IrCu$_2$ [P$\bar{3}$m1, No. 164], (0001)-plane biaxial strain: -3% / GGA-PBEsol (remark: doubtful) / mean Fermi velocity 5.235 10⁵ m/s / mean in-plane stress, positive in tension -18.59 GPa
CuW$_3$ [Fm$\bar{3}$m, No. 225] / LAK (remark: doubtful) / mean Fermi velocity 2.397 10⁵ m/s
CuIn [Pm$\bar{3}$m, No. 221] / SCAN (remark: doubtful) / mean Fermi velocity 11.38 10⁵ m/s
SiSbBr [P3m1, No. 156], at the lattice parameters of SiSbI / WC / mean Fermi velocity 3.450 10⁵ m/s
ZrIn$_3$ [Pm$\bar{3}$m, No. 221] / r²SCAN+rVV10 (remark: doubtful) / mean Fermi velocity 6.668 10⁵ m/s
L12 Ni$_3$Pd / LDA (remark: doubtful) / mean Fermi velocity 2.458 10⁵ m/s
LiRhPtBi [F$\bar{4}$3m, No. 216] / WC / mean Fermi velocity 2.837 10⁵ m/s
auricupride (AuCu$_3$) / LDA (remark: doubtful) / mean Fermi velocity 8.653 10⁵ m/s
ZrSe$_2$ (zirconium(IV) selenide) [Fm$\bar{3}$m, No. 225] / LDA / mean Fermi velocity 3.458 10⁵ m/s
Al3Co [Pm-3m] / r²SCAN (remark: doubtful) / mean Fermi velocity 5.816 10⁵ m/s
LuAu$_2$ [I4/mmm, No. 139] / WC (remark: doubtful) / mean Fermi velocity 7.236 10⁵ m/s
MgGePBi [R3m, No. 160] / PBE+D3(BJ) / mean Fermi velocity 7.516 10⁵ m/s
delta′-NbN [P63/mmc] / rev-vdW-DF2 (remark: doubtful) / mean Fermi velocity 4.037 10⁵ m/s
ZrMoN$_2$ [P$\bar{3}$m1, No. 164] / GGA-PBEsol / mean Fermi velocity 3.480 10⁵ m/s / shear modulus (Hill average) 192.6 GPa / Young's modulus (Hill average) 477.1 GPa / elastic constant C11 478.2 GPa / elastic constant C12 180.7 GPa / elastic constant C13 186.3 GPa
ordered Cd$_{0.5}$Mg$_{0.5}$ [P$\bar{6}$m2, No. 187] / PW91 (remark: doubtful) / mean Fermi velocity 10.87 10⁵ m/s
α-titanium [P6$_3$/mmc, No. 194], uniaxial [1$\bar{1}$00] strain of +1.5%, laterally clamped / WC (remark: doubtful) / mean Fermi velocity 2.484 10⁵ m/s
ordered Si$_{0.5}$Ge$_{0.5}$ [P6$_3$/mmc, No. 194] / GGA-PBEsol / mean Fermi velocity 11.71 10⁵ m/s
hcp cadmium metal, (0001) biaxial strain, ε$_∥$ = -4.5%, ε$_⊥$ = 0 / GGA-PBEsol (remark: doubtful) / mean Fermi velocity 15.38 10⁵ m/s / energy relative to the unstrained cell 70.28 meV/atom
TiS$_2$ (titanium(IV) sulfide) [P$\bar{3}$m1, No. 164], +2.4% uniaxial strain parallel to [1$\bar{1}$00] / LDA / mean Fermi velocity 3.658 10⁵ m/s / energy relative to the unstrained cell 4.671 meV/atom / uniaxial stress, positive in tension 3.598 GPa
NiAs-type titanium(II) telluride [P6$_3$/mmc, No. 194] / GGA-PBE (remark: doubtful) / mean Fermi velocity 2.017 10⁵ m/s
AuPdSnBi [P3m1, No. 156] / r²SCAN (remark: doubtful) / mean Fermi velocity 9.293 10⁵ m/s
InBP$_2$ [P$\bar{6}$m2, No. 187] / LDA (VWN) / mean Fermi velocity 3.002 10⁵ m/s
CsCl-type lithium auride / RPBE (remark: doubtful) / mean Fermi velocity 11.22 10⁵ m/s
AsAlNSb [P3m1, No. 156], at the lattice parameters of InAlNSb / GGA-PBEsol (remark: doubtful) / mean Fermi velocity 7.265 10⁵ m/s
simple cubic elemental antimony / PBEsol+D3(BJ) / mean Fermi velocity 16.48 10⁵ m/s
ZrN (zirconium mononitride) [P6$_3$/mmc, No. 194] / PW91 (remark: doubtful) / mean Fermi velocity 4.624 10⁵ m/s
Ru2FeSi [Fm-3m], on the lattice of Ru2GeSi / RPBE / mean Fermi velocity 3.358 10⁵ m/s / spin polarisation near the Fermi level 66.72 % / largest spin moment on one atom 3.065 μB [measured: unstrained Ru2FeSi (Heusler, L21/B2, Fm-3m): ordered moment 3.7 μB (for Fe, 4.2 K)]
NiCu [P$\bar{6}$m2, No. 187], at the lattice parameters of NiPt / revPBE / mean Fermi velocity 2.661 10⁵ m/s / largest spin moment on one atom 0.289 μB
cubic Mn3Ga [Fm-3m], +0.5% biaxial strain in the (001) plane / GGA-PBE (remark: not the ground state) / mean Fermi velocity 1.493 10⁵ m/s / largest spin moment on one atom 1.328 μB / energy relative to the unstrained cell 0.065 meV/atom / mean in-plane stress, positive in tension 0.385 GPa [measured: unstrained Mn3Ga (I4/mmm): ordered moment 2 μB (powder, for Mn, neutron diffraction)]
Pt$_3$Ag [Cmmm, No. 65] / GGA-PBE (remark: doubtful) / mean Fermi velocity 4.629 10⁵ m/s
Ru$_3$Ir [Pmm2, No. 25] / GGA-PBEsol (remark: doubtful) / mean Fermi velocity 5.519 10⁵ m/s
InBi [P4/nmm] / r²SCAN+D3(BJ) (remark: doubtful: the k-mesh, or the interpolation on it, may be too coarse) / mean Fermi velocity 6.631 10⁵ m/s